C1 Zr3 [C2/m]
functional: LDA
DOS within ~0.4 eV of EF: 0.884 states/eV per atom

chalcopyrite AgInTe2, pressure: 0.5 GPa
functional: PET-MAD-S 1.6 (machine-learned potential)
remark: without LO-TO splitting
highest-frequency Γ mode without LO–TO splitting: 163 cm⁻¹
measured: AgInTe2 (I-42d) at ambient pressure: highest zone-centre phonon 168 cm⁻¹ (far-infrared reflectivity)

Al4 Ir1 Pd1 [C2/m]
functional: PBEsol
volume per atom: 14.3 Å3/atom

Ge7 Si1 [P-4m2], uniaxial [110] strain of -3%
functional: rMGGAC
remark: doubtful: the run may have ended in a false, metastable or unconverged electronic or spin state
calculated direct band gap: 1.018 eV

Ba2 Cu3 O6 Sr1 [C2/m], biaxially strained by +2.4% in the (100) plane
functional: PET-OMAD-S (machine-learned potential)
wavenumber of the lowest-lying optical phonon at the Brillouin zone centre (negative if imaginary): 96.43 cm⁻¹

Cd1 F6 Rb1 Sb1 [P312]
functional: SevenNet-0 (machine-learned potential)
wavenumber of the lowest-lying optical phonon at the Brillouin zone centre (negative if imaginary): -79.10 cm⁻¹

Mn1 Ni10 Pd1 [C2/m]
functional: r2SCAN
remark: without LO-TO splitting
highest-frequency Γ mode without LO–TO splitting: 291 cm⁻¹

Mo1 Pt2 Se8 Sn1 [P2/m]
functional: rVV10
volume per atom: 23.3 Å3/atom

In3GaSbAs3 [Amm2]
functional: PET-OMat-S (machine-learned potential)
wavenumber of the lowest-lying optical phonon at the Brillouin zone centre (negative if imaginary): 37.67 cm⁻¹

WNbSiGe [Pmm2]
functional: r2SCAN+rVV10
remark: doubtful: it includes the strain energy of another functional's geometry
formation energy per atom: -0.07 eV/atom

Cu3 Ga1 In2 Te6 [Cm]
functional: HSEsol
volume per atom: 28.5 Å3/atom

CsRbSrCaAs2 [Pmm2]
functional: HSE06
calculated E_gap: 1.67 eV

Al1 Cu1 Ir1 Pd1 [F-43m], uniaxial [110] strain of +1%
functional: MACE-MPA-0 (machine-learned potential)
wavenumber of the lowest-lying optical phonon at the Brillouin zone centre (negative if imaginary): 136.3 cm⁻¹

Cl4 Cs3 Rb1 [Cmmm]
functional: PBEsol
Voigt–Reuss–Hill shear modulus: 6.98 GPa
VRH Young's modulus: 18.14 GPa
Poisson's ratio (Voigt–Reuss–Hill average): 0.299
isotropic aggregate VP: 2.723 km s⁻¹
isotropic aggregate VS: 1.458 km s⁻¹

MgHgZn2Te4 [P3m1], -3% biaxial strain in the (0001) plane, other dimensions held
functional: PBEsol
wavenumber of the lowest-lying optical phonon at the Brillouin zone centre (negative if imaginary): 19.92 cm⁻¹

Cd2 Te3 Zn1 [P3m1]
functional: OFR2
volume per atom: 32.1 Å3/atom